Task: estimate the DFT-LDA result for ZrSi3O8 [P2/m].
Answer: average volume per atom 9 A^3/atom

Q: What does PBE+U give for Gd2Cu3P4 [Ibam]?
A: The average volume per atom is 17 A^3/atom.

Q: What does PBE+U give for EuY4Ge2Si2 [Cmce]?
A: The average volume per atom is 25 A^3/atom.

Task: estimate the GGA-PBEsol result for GaAlN2 [P3m1] (-1% uniaxial strain along [11-20]).
Answer: average volume per atom 11 A^3/atom

Q: What does GGA-PBE give for Ga3NPAs [P3m1] ((11-20) plane strained biaxially by -2.4%)?
A: The average volume per atom is 18 A^3/atom.

Task: estimate the PET-OMat-S (machine-learned potential) result for La2FeAlO6 [I4/m].
Answer: average volume per atom 11 A^3/atom

Task: estimate the GGA-PBE result for Na2SrSnO4 [P-6m2] (uniaxial strain ε = +1.6% along [0001]).
Answer: average volume per atom 17 A^3/atom

Task: estimate the GGA-PBEsol result for ZrV2IrSi4 [Pm].
Answer: average volume per atom 14 A^3/atom

Q: What does PET-OMat-S (machine-learned potential) give for MnCoNi2 [Pmmm]?
A: The average volume per atom is 11 A^3/atom.

Q: What does revPBE give for Zr3MoTi4Si8 [Pmm2]?
A: The average volume per atom is 16 A^3/atom.

Task: estimate the PET-MAD-S 1.6 (machine-learned potential) result for In2GaAlS6 [Cm] ((010) plane strained biaxially by +2%).
Answer: average volume per atom 23 A^3/atom

Q: What does MACE-MPA-0 (machine-learned potential) give for CuNi [P-6m2] (under 5 GPa)?
A: The average volume per atom is 11 A^3/atom.

Task: estimate the GGA-PBEsol result for Hg2SeTe [P3m1] (uniaxial strain ε = +1% along [11-20]).
Answer: average volume per atom 32 A^3/atom

Task: estimate the GGA-PBE result for HfTiO4 [P-421m].
Answer: average volume per atom 12 A^3/atom

Q: What does MACE-MPA-0 (machine-learned potential) give for HfZrN2 [P-3m1]?
A: The average volume per atom is 12 A^3/atom.

Task: estimate the PET-MAD-S 1.6 (machine-learned potential) result for Cd5S4Se [R3m].
Answer: average volume per atom 26 A^3/atom

Q: What does MACE-MPA-0 (machine-learned potential) give for Ni2GeSi [P21/m] ((100) plane strained biaxially by -1.6%)?
A: The average volume per atom is 13 A^3/atom.

Task: estimate the r²SCAN+rVV10 result for CdGePb2O4 [I4mm].
Answer: average volume per atom 17 A^3/atom

Q: What does DFT-LDA give for CSi9 [I-4m2]?
A: The average volume per atom is 17 A^3/atom.

Q: What does CHGNet 0.3.0 (machine-learned potential) give for Ni2PdIn3 [Cmmm] ((001) plane strained biaxially by +1%)?
A: The average volume per atom is 19 A^3/atom.

Q: What does GFN1-xTB (tight binding) give for WMoS2Se2 [P-6m2] (-4.5% biaxial strain in the (0001) plane)?
A: The average volume per atom is 17 A^3/atom.

Q: What does DFT-LDA give for IrNbS [Pmn21]?
A: The average volume per atom is 17 A^3/atom.

Q: What does GGA-PBEsol give for Zn6S3SeTe2 [P3m1] ((0001) plane strained biaxially by -1.6%)?
A: The average volume per atom is 22 A^3/atom.

Q: What does MACE-MPA-0 (machine-learned potential) give for W5N6 [P63/mcm]?
A: The average volume per atom is 10 A^3/atom.

Task: estimate the GGA-PBEsol result for GeHfO4 [P21/m] (+3% uniaxial strain along [100]).
Answer: average volume per atom 18 A^3/atom
Experiment gives unstrained GeHfO4 (I41/a) a volume of 10.34 Å³/atom (diffraction).

Task: estimate the r2SCAN meta-GGA result for Mo5B2Si [I4/mcm] ((001) plane strained biaxially by -1.2%).
Answer: average volume per atom 12 A^3/atom
In the lab, unstrained Mo5B2Si (I4/mcm) shows a volume of 12.46 Å³/atom (diffraction).

Task: estimate the GFN1-xTB (tight binding) result for Ga5AlAs6 [Cm] (-0.75% biaxial strain in the (001) plane).
Answer: average volume per atom 23 A^3/atom

Q: What does GGA-PBEsol give for SnGe [P63/mmc]?
A: The average volume per atom is 24 A^3/atom.

Task: estimate the PET-OMat-S+D3(BJ) (machine-learned potential) result for Cd3ZnS3Se [R3m] ((10-10) plane strained biaxially by +1.6%).
Answer: average volume per atom 25 A^3/atom

Q: What does GGA-PBEsol give for Mg2Mn3AlSe8 [R-3m] (-1% biaxial strain in the (11-20) plane)?
A: The average volume per atom is 22 A^3/atom.

Task: estimate the MACE-MPA-0 (machine-learned potential) result for Si3Sn [P3m1] (at 1.5 GPa).
Answer: average volume per atom 24 A^3/atom

Q: What does GGA-PBEsol give for LiTlGe [P63mc]?
A: The average volume per atom is 22 A^3/atom.